Formula & Symmetry & Case & Method & Result & measured \\
\hline
CuInSTe & I2$_{1}$2$_{1}$2$_{1}$, #24 & +3.6% shear strain between [100] and [010] & AM05 & energy relative to the unstrained cell 3.364 meV/atom; shear stress 1.176 GPa & - \\
In$_{4}$Al$_{4}$As$_{7}$Sb & Pm, #6 & -1% biaxial strain in the (001) plane & HSE06@PBE & calculated band gap 0.94 eV & - \\
BaScInSi2 & Cmmm & +2.4% biaxial strain in the (001) plane, other dimensions held & DFT (LDA) & density of states within about 0.2 eV of the Fermi level 0.538 states/eV per atom & - \\
Si2CGe & P3m1 & - & DFT (LDA) & density of states within about 0.2 eV of the Fermi level 0.172 states/eV per atom & - \\
lanthanum aluminum oxide (LaAlO$_{3}$) & I4/mcm, #140 & - & DFT-PBE & calculated band gap 3.56 eV & LaAlO3 (perovskite, R-3c): band gap 5.6 eV \\
cobalt nickel fluoride (CoNiF$_{6}$) & P4$_{2}$nm, #102 & - & PBE+U & formation energy -2.03 eV/atom & - \\
Ba2TiPbO6 & Fm-3m & - & MACE-MPA-0 (machine-learned potential) & formation energy -2.52 eV/atom & - \\
Hf2Zr2TiN5 & Immm & - & DFT-PBEsol & calculated band gap 0.00 eV & - \\
ordered Si$_{0.5}$Ge$_{0.25}$Sn$_{0.25}$ & P3m1, #156 & -1.5% uniaxial strain along [1-100] & DFT-PBEsol & calculated band gap 0.00 eV & - \\
hafnium vanadium carbide (HfV$_{4}$C$_{3}$) & P6$_{3}$/mmc, #194 & -1% uniaxial strain along [0001] & DFT-PBEsol & density of states within about 0.4 eV of the Fermi level 0.694 states/eV per atom; energy relative to the unstrained cell 1.144 meV/atom; uniaxial stress, positive in tension -3.289 GPa & - \\
WSi2 & Fm-3m & - & DFT-PBE & volume 17.0 Å³/atom & WSi2 (I4/mmm): volume 13.48 Å³/atom (diffraction) \\
CdHgSe2 & R3m & -3% biaxial strain in the (0001) plane & DFT-PBEsol & energy relative to the unstrained cell 14.10 meV/atom; mean in-plane stress, positive in tension -2.575 GPa & - \\